Simulation summary

According to r2SCAN, monoclinic FeCo$_{4}$Ge (C2/m) has a bulk modulus of 182 GPa. At the r2SCAN level, the (02-21) face of rhombohedral Ni$_{8}$Be$_{3}$AlSi$_{4}$ (R3) (treated as non-magnetic) shows a surface energy of 2.25 J/m². At the r²SCAN+U level, BiCu3Fe4O12 (Im-3) shows a volume of 10.2 Å³ per atom. According to r²SCAN+rVV10, Cu2Se3 (Pnma) (no spin) has a formation energy of -0.13 eV per atom. According to r²SCAN+rVV10, tetragonal TiPt$_{5}$Te$_{2}$ (I4/mmm) has a density of 14.01 g/cm³, a cohesive energy of 5.72 eV/atom and a states at Fermi level of 0.466 per eV per atom. According to r2SCAN, the (100) surface of ScPtAs (F-43m) has a work function of 4.09 eV. At the HSE06 level, triclinic Sr$_{3}$La$_{3}$Al$_{3}$Ti$_{2}$ReO$_{18}$ (P-1) shows a formation energy of -3.16 eV per atom. According to HSE06, Cs2HgPb (Cmcm) has a computed band gap of 0.35 eV. According to r²SCAN+U, monoclinic CrRe$_{2}$O$_{2}$F$_{7}$ (C2/c) (remark: the magnetic order is undecided) has a largest atomic moment of 2.49 μB, a magnetisation of 0.00 T and a lead of parallel spins over the best other order of -110 meV per magnetic atom. At the r²SCAN+U level, the (111) face of cubic Fe$_{3}$InO$_{6}$ (Ia-3) shows a surface energy of 0.94 J/m². According to r2SCAN, rhombohedral Hg$_{2}$CdO$_{2}$ (R-3m) has a density of 9.64 g/cm³, an energy above competing phases of 39 meV/atom and a cohesive energy of 2.18 eV/atom. According to r2SCAN, hexagonal Sr$_{3}$SnO$_{4}$ (P6$_{3}$mc) has a density of 5.35 g/cm³, an energy above competing phases of 128 meV/atom and a cohesive energy of 5.02 eV/atom. At the r2SCAN level, hexagonal Hf$_{2}$Mn$_{2}$AlC$_{3}$ (P6$_{3}$/mmc) shows a volume of 12.2 Å³ per atom. At the r2SCAN level, monoclinic Ba$_{3}$ScRhBi$_{4}$ (C2/m) shows a volume of 35.8 Å³ per atom. According to r2SCAN, monoclinic YZnGaO$_{4}$ (Cm) has a computed least direct gap of 2.97 eV. At the r²SCAN+rVV10 level, monoclinic AgCu$_{2}$SbO$_{4}$ (C2/c) shows a formation energy of -0.93 eV per atom. According to r2SCAN, orthorhombic Ti$_{2}$WMo$_{2}$Mn$_{6}$In (Immm) has a net magnetic moment of 0.95 μB per atom. At the r2SCAN level, the (101) surface of GeO2 (P21/c) shows an ionization potential of 8.63 eV. At the r²SCAN+U+rVV10 level, YNiO(PO4) (P21/c) shows a largest atomic moment of 1.71 μB, a magnetisation of 0.00 T and a lead of parallel spins over the best other order of -1.2 meV per magnetic atom. At the r2SCAN level, rhombohedral Ni$_{6}$Ir (R-3) shows a formation energy of 0.00 eV per atom. At the r2SCAN level, monoclinic In$_{2}$O (P2$_{1}$/m) shows a density of 6.65 g/cm³, an energy above competing phases of 125 meV/atom, a cohesive energy of 3.45 eV/atom and a states at Fermi level of 0.24 per eV per atom. In the lab, In2O (phase not stated) shows a density of 6.99 g/cm³. At the r2SCAN level, triclinic Rb$_{2}$SrBeH$_{6}$ (P-1) shows a net magnetic moment of 0.00 μB per atom. At the PBEsol level, the (110) face of cubic Ni$_{3}$Pd$_{4}$Ga (Im-3m) (treated as non-magnetic) shows a surface energy of 1.80 J/m². According to r²SCAN+rVV10, monoclinic Cu$_{2}$Sn$_{3}$SiN$_{4}$ (P2$_{1}$) has a volume of 18.3 Å³ per atom. According to r²SCAN+U, tetragonal Li2FeMoO4 (I-4m2) has a density of 5.07 g/cm³ and an energy above competing phases of 11 meV/atom. According to an optimally tuned hybrid (PBE-based), orthorhombic Ga$_{3}$AlN$_{4}$ (Pmn2$_{1}$) has a tuned share of exact exchange at short range of 24.0 % and a spread of the Wannier function that it's tuned on of 1.76 Å². At the r²SCAN+rVV10 level, ε-Bi$_{2}$O$_{3}$ shows a formation energy of -1.33 eV per atom. Measurements on Bi2O3 (monoclinic, P21/c) find a formation enthalpy of -1.19 eV/atom (298 K). According to r²SCAN+U, monoclinic CaAgCoF$_{6}$ (C2/c) has a computed band gap of 0.62 eV. According to r²SCAN+rVV10, tetragonal Be$_{4}$P$_{2}$Te (P4$_{2}$/nmc) has a formation energy of -0.32 eV per atom. At the r2SCAN level, cubic FeTe$_{2}$ (Pa-3) shows a volume of 24.7 Å³ per atom. As measured, FeTe2 (Pnnm) has a volume of 21.44 Å³/atom (diffraction). According to HSE06, BaSiN2 (Cmce) has a computed band gap of 4.12 eV. When it is measured, the optical gap is 4.1 eV (roughly, at an unstated temperature). At the HSE06 level, cubic Mg$_{3}$Rh$_{2}$H$_{12}$ (Pn-3) shows a computed least direct gap of 4.43 eV.